{"formula": "perovskite YTiO3", "sg": "Pnma", "xc": "rVV10", "Ti spin moment [μ_B]": 0.64, "measured": "ordered moment 0.753 μB (for Ti, the component along the 7.6 Å axis, at 2 K, by neutron diffraction, on a powder)"}
{"formula": "Ti4Ni2O", "sg": "Fd-3m", "xc": "r2SCANh", "Ti spin moment [μ_B]": 0.47, "Ni spin moment [μ_B]": 0.52}
{"formula": "beta-Ti3Au", "sg": "Pm-3n", "xc": "revPBE", "Ti spin moment [μ_B]": 0.00}
{"formula": "B2 nitinol", "xc": "BLYP", "Ti spin moment [μ_B]": 0.00, "Ni spin moment [μ_B]": 0.00}
{"formula": "half-Heusler TiCoSn", "xc": "r2SCAN0", "Ti spin moment [μ_B]": 0.79, "Co spin moment [μ_B]": 1.98}
{"formula": "CsCl-type TiFe", "xc": "vdW-DF3-opt2", "Ti spin moment [μ_B]": 0.00, "Fe spin moment [μ_B]": 0.00}
{"formula": "B19 TiPd", "sg": "Pmma, No. 51", "xc": "DFT (LDA)", "Ti spin moment [μ_B]": 0.00}
{"formula": "B19 TiPt", "sg": "Pmma", "xc": "DFT (r2SCAN)", "Ti spin moment [μ_B]": 0.33}